Computed values

Crystal; Symmetry; observed; Theory; Remark; Formation energy [eV/atom]
Y2InGa; Amm2; -; HSE; doubtful: it includes the strain energy of another functional's geometry; -0.67
FrAsN2; Fd-3m; -; HSE; -; 0.42
CdPb4Te5; I4/m; -; HSE; -; -0.45
Hf4InGaN2; P-6m2; -; HSE; -; -1.12
Au2Ag2CsRbP2; C2; -; PET-OMat-S (machine-learned potential); -; -0.34
CaSrAsCl; R3m; -; PET-OMat-S (machine-learned potential); -; -1.72
ZrN; P-62m; ZrN (Fm-3m): formation enthalpy = -365.3 kJ/mol, or -1.893 eV/atom (298 K, NIST-JANAF thermochemical tables); DFT-LDA; -; -1.83
KNaMg2As2; P4mm; -; r²SCAN; -; -0.81
WMoGe2Si2; Cmmm; -; LAK; -; -0.07
Lu4SiGe3O14; R-3m; -; MACE-MPA-0 (machine-learned potential); -; -2.94
MoWO3; R3c; -; r²SCAN; -; -1.78
HgZnCd4Se6; P1; -; r²SCAN; -; -0.68
Ga2Ag3Ca; Cmmm; -; DFT-LDA; -; -0.30
Au3Ag2In; P-6m2; -; HSE; doubtful: it includes the strain energy of another functional's geometry; 0.02
HgAsP; R3m; -; vdW-DF3-opt2; -; 0.06
Hf5S3Se5Te2; P3m1; -; DFT-LDA; doubtful: it includes the strain energy of another functional's geometry; -1.31
RuNb2TaN4; P3m1; -; SCAN; doubtful: it includes the strain energy of another functional's geometry; -0.72
Au5Ta; P-62m; -; HSE; -; -0.02
Ga5InSb4As2; P1; -; HSE; -; -0.28
Au7Pd2; P-31m; -; PET-OMat-S (machine-learned potential); -; -0.07
GaNi2Nd2; Immm; -; GGA-PBEsol; -; -0.48
Ba4Cd2BiAsSb2; Pm; -; r²SCAN; -; -1.01
Hf2ZnAl3; R-3m; -; SCAN+rVV10; -; -0.49
Al4Co6TiZr; I4/mmm; -; optB88-vdW; doubtful: it includes the strain energy of another functional's geometry; -0.52